Computed values

Task: estimate the r²SCAN result for PtPd2Cu (Cmcm, #63).
Answer: volume 14 Å³/atom

Q: What does MS2 give for Sr4SnO6 (R-3c, #167)?
A: The volume is 16 Å³/atom.

Q: What does r²SCAN give for KAlS2 (C2/c, #15)?
A: The volume is 27 Å³/atom.

Q: What does PBEsol give for Hf4CN (Cmmm, #65)?
A: The volume is 16 Å³/atom.

Task: estimate the r²SCAN result for NaLiV2Se4 (C2/m, #12).
Answer: volume 18 Å³/atom

Task: estimate the PET-OMAD-S (machine-learned potential) result for Si8C2Sn3Ge3 (C2).
Answer: volume 20 Å³/atom

Task: estimate the r²SCAN result for Mn3Ge (P63/mmc, #194) (remark: doubtful).
Answer: volume 14 Å³/atom

Q: What does r²SCAN+D3(BJ) give for Cu2PS4 (I-42m, #121)?
A: The volume is 19 Å³/atom.

Task: estimate the EAM (force field) result for Ag5Al2 (R-3m, #166).
Answer: volume 17 Å³/atom

Q: What does r²SCAN give for RbLi2F3 (I4/mmm)?
A: The volume is 12 Å³/atom.

Q: What does r²SCAN give for VNi7 (Amm2)?
A: The volume is 11 Å³/atom.

Task: estimate the HSE06 result for ScTaCo2Bi2 (Pmn21, #31).
Answer: volume 19 Å³/atom

Q: What does rVV10 give for MgBi2Te4 (R-3m, #166)?
A: The volume is 34 Å³/atom.

Task: estimate the r²SCAN result for Li3NdBi2 (P-3m1, #164).
Answer: volume 24 Å³/atom
In the lab, it shows a volume of 23.26 Å³/atom (200 K, diffraction).

Q: What does rigid-ion Morse (force field) give for LiCrGe2O6 (C2/c, #15)?
A: The volume is 12 Å³/atom.
Measurements on LiCrGe2O6 (P21/c) find a volume of 10.79 Å³/atom (295 K, diffraction).

Task: estimate the r²SCAN+rVV10 result for Pb5Se2Te3 (R-3m, #166).
Answer: volume 32 Å³/atom